First-principles data

formula	space group	system	theory	remark	result	lab value
PbSn3Se2S2	Cmmm	-	HSE	doubtful: it includes the strain energy of another functional's geometry	energy of mixing from PbSn3Se4 and PbSn3S4 in the Cmmm structure 15.49 meV/atom	-
davemaoite (calcium metasilicate)	#221	+4.5% biaxial strain in the (110) plane, other dimensions held	r²SCAN	-	energy relative to the unstrained cell 63.33 meV/atom; mean in-plane stress, positive in tension 22.30 GPa	-
Cu2Ga2Sn	#164	-	LDA	-	formation energy 0.03 eV per atom	-
CaBeF4	I41/a	+1.8% shear strain between [110] and [001]	r²SCAN	-	lowest optical phonon at the zone centre (negative if imaginary) 141.3 cm⁻¹; mean electronic relative permittivity 2.137; long-wavelength refractive index (mean over directions) 1.462	unstrained CaBeF4 (I41/amd): refractive index 1.388 (at 589 nm, least principal value)
Hf2Co3Al	#166	-	HSE	-	formation energy -0.13 eV per atom	-
WMoRu5Rh	#38	-	HISS+SOC	-	density of states within about 0.2 eV of the Fermi level 0.521 states/eV per atom	-
HfTaPt10	#12	-3% biaxial strain in the (001) plane	HSE	-	volume 15.3 Å³ per atom	-
PdNi5	#187	-	EAM (force field)	-	bulk modulus 150 GPa	-
CMo2	#164	+1.5% biaxial strain in the (10-10) plane, other dimensions held	GGA-PBEsol	without LO-TO splitting	highest zone-center phonon 614 cm⁻¹	-
Ag2TlBiI4Br2	#1	-	MACE-MPA-0+D3(BJ) (machine-learned potential)	without LO-TO splitting	highest zone-center phonon 142 cm⁻¹	-
LaScS3	Cmcm	-	r²SCAN	-	lowest optical phonon at the zone centre (negative if imaginary) 83.07 cm⁻¹; mean electronic relative permittivity 7.413; long-wavelength refractive index (mean over directions) 2.723	-
LaFBr2	#194	+0.75% uniaxial strain along [11-20]	PET-MAD-S 1.6+D3(BJ) (machine-learned potential)	-	lowest optical phonon at the zone centre (negative if imaginary) 19.41 cm⁻¹	-
Sc2MoZn5	#107	-	PET-OMat-S (machine-learned potential)	-	elastic constant C44 64.31 GPa; Poisson's ratio (Hill average) 0.333	-
MoPt2Au2	#164	-1% uniaxial strain along [1-100]	HISS	-	volume 15.9 Å³ per atom	-
TiAu4Al3	#123	-	PET-OMat-S (machine-learned potential)	-	formation energy -0.39 eV per atom	-
Y3Ga	#123	-	r²SCAN	-	formation energy -0.33 eV per atom	-
Cs2K2Cd4AsP3	#8	at 1 GPa	HSE	-	lattice constant a 22.58 Å; lattice constant b 4.429 Å; lattice constant c 7.670 Å; density 4.426 g/cm³; mean distance to the nearest neighbour 2.917 Å; shortest distance from Cd to its first shell of neighbours 2.508 Å	-
Zn6PbS6Se	#160	-	TASK	-	calculated smallest direct gap 1.872 eV	-
Au2AlBSe4	#82	-	r²SCAN	-	lowest optical phonon at the zone centre (negative if imaginary) -28.11 cm⁻¹	-
CsKC8N6	Cm	-	AM05	doubtful	hole mass (harmonic mean over directions) 7.594 m_e	-
Cd3Zn3S2Te4	Cm	+0.5% biaxial strain in the (001) plane	GGA-PBEsol	-	lowest optical phonon at the zone centre (negative if imaginary) 21.92 cm⁻¹	-
HfPd5	#65	-	GGA-PBEsol	-	lowest optical phonon at the zone centre (negative if imaginary) 115.4 cm⁻¹	-
ScInZr2O4	#65	-	MACE-MPA-0 (machine-learned potential)	-	volume 13.3 Å³ per atom	-
SrMoF6	#148	-	r²SCAN	doubtful: the run may have ended in a false, metastable or unconverged electronic or spin state	density of states within about 0.2 eV of the Fermi level 0.738 states/eV per atom	-
PbCdSe2	#166	+2% uniaxial strain along [0001]	evGW0@r2SCAN	-	calculated band gap 0.93 eV	-
C15 NbCr2	#227	+1% biaxial strain in the (001) plane	HSE	-	volume 13.5 Å³ per atom	unstrained NbCr2 (Fd-3m): volume 14.13 Å³/atom (diffraction)
In2Ga3N3As2	R3m	-	rev-vdW-DF2	-	formation energy -0.01 eV per atom	-
InGa2P3	I-4m2	+3% biaxial strain in the (001) plane, other dimensions held	HSEsol	-	calculated smallest direct gap 1.533 eV	-
Y4Sc2WO12	#1	-	GGA-PBEsol	-	formation energy -3.40 eV per atom	-
wurtsalt ZnZrN2	#156	-	B1WC	-	calculated smallest direct gap 3.940 eV	-
Ti2Se3	#167	+1% biaxial strain in the (0001) plane	r²SCAN	-	lowest optical phonon at the zone centre (negative if imaginary) 86.27 cm⁻¹	-
Fe2CrCSn	#123	+3% uniaxial strain along [001], other dimensions held	r²SCAN	-	density of states within about 0.2 eV of the Fermi level 0.679 states/eV per atom; spin polarisation near the Fermi level -9.75 %; largest spin moment on one atom 2.525 μB; energy relative to the unstrained cell 7.799 meV/atom; uniaxial stress, positive in tension 5.809 GPa	-